First-principles data

According to r²SCAN, tetragonal Sc3CoIn2 [P4/mmm] ((110) biaxial strain, ε = +1.2%) has a volume per atom of 20 Å³/atom.
According to HSE06, monoclinic Pb2Sn2Se3Te [Cm] has a highest zone-center phonon frequency of the computed cell of 138.1 cm^-1.
According to optB86b-vdW, orthorhombic PdSb2 [Pnnm] (ε_[010] = +2.4%, uniaxial) has a volume per atom of 24 Å³/atom. As measured, unstrained PdSb2 (Pa-3) has a volume of 22.51 Å³/atom (diffraction).
According to Stillinger-Weber (force field), CdHgZn2S4 [P-42m] (+1.8% shear strain between [110] and [001]) has a wavenumber of the lowest-lying optical phonon at the Brillouin zone centre (negative if imaginary) of 96.32 cm^-1.
According to BEEF-vdW, Mn2AlB2 MAB phase ((001) biaxial strain, ε = +1%) has a volume per atom of 9 Å³/atom. Experimentally, unstrained Mn2AlB2 (Cmmm) has a volume of 9.35 Å³/atom (diffraction).
According to PET-OMat-S (machine-learned potential), tetragonal Mg3Sc4Zr [P4/mmm] has a wavenumber of the lowest-lying optical phonon at the Brillouin zone centre (negative if imaginary) of 65.57 cm^-1.
At the SevenNet-0 (machine-learned potential) level, Ca2CoZnO2Se2 [P3m1] (remark: not the ground state) shows a Hill-averaged shear modulus GH of 24.65 GPa, a Young's modulus (Voigt–Reuss–Hill average) of 65.52 GPa, an elastic stiffness coefficient c11 of 100.9 GPa, an elastic stiffness coefficient c12 of 47.27 GPa, an elastic stiffness coefficient c13 of 48.07 GPa and an elastic stiffness coefficient c33 of 87.20 GPa.
At the LDA level, tetragonal Ti2ZnSn [P4/mmm] shows a density of states N(E) averaged over approximately EF ± 0.2 eV of 0.765 states/eV per atom and an average band velocity magnitude at EF of 3.587 10⁵ m/s.
According to HSE12s, monoclinic InGaBAlAs4 [Pm] has a CBM effective mass of 0.09 m_0.
At the HSE06 level, hexagonal Ta2VN3 [P-62c] shows a density of states N(E) averaged over approximately EF ± 0.4 eV of 0.133 states/eV per atom.
At the MGGAC level, orthorhombic K2CaTe2 [Ibam] shows a direction-averaged hole mass mh (harmonic mean) of 1.770 m_0.
At the PBEsol level, tetragonal Ti4AuAg [P4/mmm] shows a formation enthalpy of -0.2 eV/atom.
According to r²SCAN, orthorhombic Ti3Co2IrAl6 [Cmmm] has a theoretical density of 6.054 g/cc, a nearest-neighbor distance averaged over all atoms of 2.554 Å, a length of lattice vector a of 4.027 Å, a b-axis lattice constant of 12.08 Å, a c-axis lattice parameter of 6.945 Å and an average distance between Co and its 8 nearest neighbours of 2.486 Å.
At the PBEsol+D3(BJ) level, tetragonal PbGeO4 [I-4m2] shows a formation enthalpy of -1.2 eV/atom.
At the r²SCAN level, orthorhombic Nb5W [Cmmm] shows a length of lattice vector a of 4.652 Å, a b-axis lattice constant of 13.90 Å, a c-axis lattice parameter of 3.266 Å, a theoretical density of 10.20 g/cc, a nearest-neighbor distance averaged over all atoms of 2.809 Å and an average distance between Nb and its 8 nearest neighbours of 2.843 Å.
According to MACE-MPA-0 (machine-learned potential), InAu2Bi [Pm] (at 4 GPa) (remark: doubtful: it relaxed to a cell whose proportions differ from the given one's by over 8%; without LO-TO splitting) has a highest optical phonon frequency at Γ of 125 cm^-1.